First-principles data

Formula & Symmetry & Case & Method & Remark & Average volume per atom [Å^3/atom] & expt. \\
\hline
BaAu$_{2}$SiSe$_{4}$ & No. 23 & - & DFT-LDA & doubtful: it relaxed to a cell whose proportions differ from the given one's by over 8% & 25.3 & - \\
cobalt silicide Co$_{3}$Si & No. 194 & +2% biaxial strain in the (10-10) plane & TM & - & 10.4 & - \\
ScBiS2 & C2/c & - & DFT-LDA & - & 23.3 & - \\
zirconium bismuth antimonide Zr$_{2}$BiSb & No. 160 & -1.5% uniaxial strain along [0001] & r2SCAN meta-GGA & - & 25.7 & - \\
hafnium aluminum silicide Hf$_{2}$AlSi$_{2}$ & No. 71 & +1.6% biaxial strain in the (010) plane & SG4 & - & 16.7 & - \\
YIn & R-3m & - & DFT-LDA & - & 24.4 & YIn (Pm-3m): volume 27.65 Å³/atom (diffraction) \\
Al2Se5 & I4/m & - & MS-PBEl & - & 26.5 & - \\
Cs2KRhCl6 & Fm-3m & - & WC & - & 29.1 & - \\
lithium barium scandium arsenide LiBaScAs$_{2}$ & No. 119 & - & DFT-LDA & - & 23.7 & - \\
gold rhodium oxide AuRhO$_{2}$ & No. 166 & - & r2SCAN meta-GGA & - & 12.7 & - \\
Ba6Cu2AuBi3 & Immm & - & r2SCAN meta-GGA & - & 36.3 & - \\
Hf$_{3}$NbCN$_{3}$ & No. 107 & - & PET-OMat-S (machine-learned potential) & - & 11.7 & - \\
yttrium iron gallium carbide YFe$_{2}$Ga$_{2}$C & No. 123 & +1.5% biaxial strain in the (001) plane & optB88-vdW & - & 13.9 & - \\
TaZr2CN2 & Imm2 & - & PET-OMAD-S (machine-learned potential) & - & 11.6 & - \\
CrCo3 & Pm-3m & - & LAK & - & 10.7 & - \\
ordered AlP$_{0.5}$Sb$_{0.5}$ & No. 160 & -1.2% biaxial strain in the (0001) plane & r2SCAN meta-GGA & - & 24.3 & - \\
beryllium calcium oxide BeCa$_{2}$O$_{3}$ & No. 44 & - & r2SCAN meta-GGA & - & 11.5 & - \\
sulfur(IV) oxide (SO$_{2}$) & No. 41 & at 1 GPa & DFT-LDA & - & 14.1 & SO2 (Aea2) at ambient pressure: volume 18.45 Å³/atom (143 K, diffraction) \\
TiVC2 & R3m & - & SevenNet-0 (machine-learned potential) & - & 9.7 & - \\
PtSSe & No. 156 & - & rVV10 & - & 20.3 & - \\
In$_{5}$NP$_{2}$As$_{2}$ & No. 160 & - & GFN1-xTB (tight binding) & - & 24.9 & - \\
Hf-Rh-Zn compound Hf$_{4}$RhZn & No. 123 & +3% biaxial strain in the (001) plane & r2SCAN meta-GGA & - & 19.5 & - \\
HfTaV2Ge2 & P4mm & - & r2SCAN meta-GGA & - & 15.7 & - \\
zirconium nitride Zr$_{4}$N & No. 221 & - & PET-OMat-S (machine-learned potential) & - & 19.0 & - \\